Simulation summary

[hybrid DFT (HSE06)] Li3Sc(BO3)2 [P1] (remark: without LO-TO splitting): highest phonon wavenumber at q = 0 (without LO–TO splitting) = 1285 1/cm
[r²SCAN+D4] α-ZrNCl (remark: without LO-TO splitting): highest phonon wavenumber at q = 0 (without LO–TO splitting) = 659 1/cm; vs experiment: ZrNCl (R-3m): highest zone-centre phonon = 601 cm⁻¹ (Raman scattering)
[hybrid DFT (HSE06)] Tl2CO3 [C2/m] (remark: without LO-TO splitting): highest phonon wavenumber at q = 0 (without LO–TO splitting) = 1482 1/cm
[r²SCAN+rVV10] Ba2Bi4GeS10 [P42/mbc] (remark: without LO-TO splitting): highest phonon wavenumber at q = 0 (without LO–TO splitting) = 411 1/cm
[DFT (r2SCAN)] BiGeSbO6 [P312] (remark: without LO-TO splitting): highest phonon wavenumber at q = 0 (without LO–TO splitting) = 694 1/cm
[DFT (r2SCAN)] Cs2Mg3W4O16 [I-42d] (remark: without LO-TO splitting): highest phonon wavenumber at q = 0 (without LO–TO splitting) = 1002 1/cm
[r²SCAN+rVV10] Rb2SnBr2Cl2 [I4/mmm] (remark: without LO-TO splitting): highest phonon wavenumber at q = 0 (without LO–TO splitting) = 132 1/cm
[r²SCAN+rVV10] Tl4(IO3)I3 [Cm] (remark: without LO-TO splitting): highest phonon wavenumber at q = 0 (without LO–TO splitting) = 758 1/cm